PBEsol+D3(BJ) run on CdSiN2 (R3m), at 4 GPa finished: calculated energy gap = 0.00 eV
BLYP run on Si3H, two-dimensional structure finished: calculated energy gap = 1.15 eV
GW (G₀W₀@PBE) run on zinc blende GaN (F-43m), at 3 GPa finished: calculated energy gap = 2.59 eV [experimental value: GaN (β, F-43m) at ambient pressure: band gap 3.23 eV (300 K, direct)]
PBEsol run on Ti2Nb3N5 (I4/mmm) finished: calculated energy gap = 0.00 eV
HSE06 run on BiSbSe2Br2 (P21/m) finished: calculated energy gap = 1.85 eV
LDA+SOC run on Mo2ReTaP4 (Pmm2) finished: calculated energy gap = 0.00 eV
HSE06 run on Sn3Ge5S4Se4, two-dimensional structure, in-plane ε_xx = ε_yy = +1% finished: calculated energy gap = 1.17 eV
PBEsol run on In4ZnCdO8 (F-43m), -0.75% [001] uniaxial strain finished: calculated energy gap = 1.01 eV
LAK run on CSi9 (I-4) finished: calculated energy gap = 1.32 eV
mBJ run on H2ZrTeO6 (R-3) finished: calculated energy gap = 3.96 eV
rev-vdW-DF2 run on Si8C7Ge (P3m1), at 1 GPa finished: calculated energy gap = 0.00 eV
HSE06 run on GeS, sheet, on the lattice of GeSe finished: calculated energy gap = 2.42 eV
HSE06 run on V2O5, two-dimensional structure, +3% uniaxial strain along the shortest lattice vector finished: calculated energy gap = 3.55 eV
HSE06 run on Pb2CuTeO6 (I4/m), +1% biaxial strain in the (001) plane finished: calculated energy gap = 2.66 eV
r2SCAN run on W2VTiN2 (C2221), (001) plane strained biaxially by -2% finished: calculated energy gap = 0.00 eV
HSE06@PBE run on SnZnO3 (Pnma) finished: calculated energy gap = 2.63 eV [experimental value: SnZnO3 (R-3): band gap 3.7 eV (powder, optical absorption)]